DFT results

r2SCANh run on full-Heusler Ru2TiSi finished: calculated energy band gap = 0.64 eV [measured: band gap 0.24 eV (polycrystal)]
SCAN run on Bi2Ge3O9 (space group P63/m) finished: calculated energy band gap = 3.43 eV
DFT-LDA run on perovskite BaZrS3 (space group Pnma) finished: calculated energy band gap = 0.85 eV [measured: band gap 1.85 eV (distorted perovskite, ceramic, optical measurement)]
HSE06 hybrid DFT run on trigonal FeI2 (ferrous iodide) (space group P-3m1), structure optimized with r2SCAN+rVV10+U finished: calculated energy band gap = 2.46 eV
HSEsol run on triclinic BaZnP2O7 (barium zinc diphosphate) (space group P-1) finished: calculated energy band gap = 6.55 eV
vdW-DF3-opt2 run on sperrylite (platinum diarsenide) finished: calculated energy band gap = 0.08 eV [measured: band gap 0.55 eV]
BLYP run on thenardite-type cadmium orthosilicate finished: calculated energy band gap = 1.46 eV
G₀W₀@HSE06 run on α-trilithium nitride, single point on the r2SCAN geometry finished: calculated energy band gap = 2.63 eV [measured: band gap 2.18 eV (hexagonal alpha-Li3N, single crystal, optical measurement)]